Compound & Space group & System & Theory & Remark & Result & observed \\
\hline
MoWSTe3 & P3m1 & (0001) biaxial strain, ε = -1% & rev-vdW-DF2 & - & wavenumber of the lowest-lying optical phonon at the Brillouin zone centre (negative if imaginary) 26.88 1/cm & - \\
Sc4ZnMgO8 & F-43m & - & MACE-MPA-0 (machine-learned potential) & without LO-TO splitting & highest optical phonon frequency at Γ 588 1/cm & - \\
Co & Fm-3m & +1.5% uniaxial strain along [111], other dimensions held & DFT-PBE & - & DOS within ~0.2 eV of E_F 1.203 states/eV per atom; avg. Fermi velocity v_F 3.638 10⁵ m/s; spin polarization ratio near the Fermi energy -74.88 %; largest atomic spin magnetic moment 1.691 Bohr magnetons; ΔE vs. the undeformed cell 2.713 meV atom⁻¹; σ (uniaxial, tension positive) 5.640 GPa & Co (cubic close-packed (fcc), nanocrystalline, Fm-3m): ordered moment 1.8 μB (film, 21.6 nm, for Co, 300 K, SQUID magnetometry) \\
WNbO5 & I4mm & - & DFT-r2SCAN & - & volume per atom 18.4 Å³/atom & - \\
Hf3VC2N2 & R3m & - & PET-OMAD-S (machine-learned potential) & - & formation energy from the elements -1.31 eV per atom & - \\
PbCsFBr2 & P4/mmm & - & DFT-PBE & - & m_e* 0.26 m_0 & - \\
Ba2SrF6 & P-3m1 & - & SevenNet-l3i5 (machine-learned potential) & - & volume per atom 19.3 Å³/atom & - \\
Mo3WS5Se3 & Pm & - & GW (G0W0 from PBE) & - & calculated band gap E_g 1.11 eV & - \\